DFT results

Formula	Space group	Case	Functional	Result	measured
AuAlS$_{2}$	R3m	-	TASK	computed smallest direct gap 2.225 eV	-
AgAs$_{2}$BiSe$_{6}$	-	2D slab, with the lattice vectors of AgP$_{2}$BiSe$_{6}$	HSE06@PBE	computed smallest direct gap 1.585 eV	-
LiBaBiICl$_{5}$	P1	-	DD-r2SCANH	computed smallest direct gap 5.449 eV	-
Sn$_{2}$PtS$_{6}$	C2/m	(001) in-plane biaxial strain of -0.5%	rev-vdW-DF2	computed smallest direct gap 1.408 eV	-
Lu2Si2O7	C2/m	at 3 GPa	HSE06 hybrid DFT	computed smallest direct gap 6.579 eV; hole conductivity effective mass (directional harmonic mean) 2.444 m0	Lu2Si2O7 (C2/m) at ambient pressure: optical gap 7.15 eV (10 K, exciton peak in synchrotron VUV luminescence excitation)
cubic K2TeBr6	Fm-3m	-	DFT-LDA	computed smallest direct gap 2.188 eV	-
CuGa2PS2	I-4m2	+3% uniaxial strain along [001]	TM	computed smallest direct gap 0.652 eV	-
CsKCa$_{2}$Sb$_{2}$	P4mm	-	HSE06 hybrid DFT	computed smallest direct gap 2.144 eV; median energy of optical excitations 4.129 eV	-